Within PBE, the neutral N vacancy (site 1 of 4) in rhombohedral ScAl5N6 (R3) (24 atoms/cell) (remark: doubtful: the moment doesn't fit the electron count, so bands are partly filled on this k-mesh) is found to have a cell spin magnetic moment of 0.875 μ_B and a maximum spin magnetic moment on a single atom of 0.037 μ_B. Within PBE+D3(BJ), the neutral Zn vacancy in tetragonal Zn2SSe (P-4m2) (32-atom cell, chemical potentials of the pure elements) (remark: doubtful: it includes the strain energy of another functional's geometry) is found to have a defect formation energy of 3.42 eV. The (010) surface of GaAl3PAs3 (Cm) (6.0 Å film) was studied in PBEsol+D3(BJ) (remark: doubtful: it includes the strain energy of another functional's geometry), where its surface energy γ equals 1.14 J m⁻². The (001) surface of ReTe2 (Pa-3) (9.8 Å film) was studied in optB88-vdW, where its theoretical bandgap equals 0.00 eV. Within PBE, the (11-20) surface plane of trigonal Si3CGe2 (P3m1) (5.4 Å thick film) is found to have a WF of 4.64 eV. Within PBE+D3(BJ), a two-dimensional (2D) nanosheet of monoclinic TiSnSe4 (P2/m) (1 layer thick) is found to have a mean NN distance of 2.600 angstrom, a vertical height h between the lowest and highest atoms of 3.178 angstrom, a lattice constant a of 3.594 angstrom and a cell parameter along the b axis of 6.551 angstrom. monoclinic GaAl5As5P (Pm) was studied in PBE, where its mean atomic volume equals 23.1 Å^3/atom. The (100) surface plane of orthorhombic InAlN2 (Pmn21) (8.2 Å thick film) was studied in PBEsol, where its surface energy γ equals 1.62 J m⁻². Within PBEsol, a (101) slab of Th2Al (roughly 9 angstroms thick) is found to have a WF of 3.35 eV. As substituting for Si (next to 1 Mo, 5 Si and 4 W) in W2MoSi6 (Immm) (1 in 18) was studied in PBE, where its energy of substitution equals 1.26 eV. Within PBE, orthorhombic Ga6PAs3Sb2 (Pmm2) is found to have a theoretical occupied-unoccupied gap of 0.000 eV. Within PBEsol, the (110) surface plane of orthorhombic NiSi (Pmmn) (8.8 Å thick film) is found to have a mean NN distance of 2.299 angstrom, a separation of the film's two opposite outermost atomic planes of 6.687 angstrom and a shortest interatomic distance of 2.275 angstrom. The (11-20) surface of CaCd2As2 (P-3m1) (6.7 Å film) was studied in PBE, where its CBM depth below vacuum equals 4.20 eV. Within PET-MAD-S 1.6 (machine-learned potential), tetragonal Mo2Pt3Au3 (P4mm) is found to have a K0 of 194 GPa. Within vdW-DF-cx, B2 NiMn is found to have a mean atomic volume of 12.0 Å^3/atom. In the lab, NiMn (Pm-3m) shows a volume of 13.23 Å³/atom (diffraction). Within LDA, the neutral Ta vacancy (site 2 of 2) in rhombohedral LiAgTa2O6 (R3) (40-atom cell, chemical potentials of the pure elements) (remark: doubtful: it includes the strain energy of another functional's geometry) is found to have a defect formation energy of 14.36 eV. The (100) surface plane of alpha-Nb2C (Pnma) (16.3 Å thick film) was studied in PBE (remark: doubtful: it includes the strain energy of another functional's geometry), where its surface energy γ equals 3.13 J m⁻². A two-dimensional (2D) nanosheet of TaMo3Se8 was studied in r2SCAN+SOC, where its WF equals 5.45 eV. Within PBEsol, rhombohedral GeSi9 (R3m) is found to have a theoretical largest eigenvalue gap in the neighborhood of the Fermi level of 0.422 eV and a theoretical occupied-unoccupied gap of 0.422 eV. Within GLLB-SC, monoclinic Bi2Sb2SeTe5 (Pm) is found to have a hole effective mass (harmonic mean over directions) of 0.087 m₀. Within r2SCAN+rVV10, Na-site K (site 3 of 3) in monoclinic Na5Cl4Br (C2/m) (1-in-15 replacement) is found to have a theoretical largest eigenvalue gap in the neighborhood of the Fermi level of 4.942 eV and a theoretical occupied-unoccupied gap of 4.942 eV. Within PBEsol, the neutral N vacancy (next to 3 Si) in tetragonal GeSi5N8 (I-4) (28 atoms/cell) (remark: doubtful) is found to have a cell spin magnetic moment of 1 μ_B. The (11-20) surface of MgZnSe2 (P3m1) (6.1 Å film) was studied in PBEsol, where its ionization energy equals 5.97 eV. Within PBE, the (0001) surface plane of hexagonal Na3P (P63/mmc) (8.8 Å thick film) is found to have an ionization energy of 2.67 eV.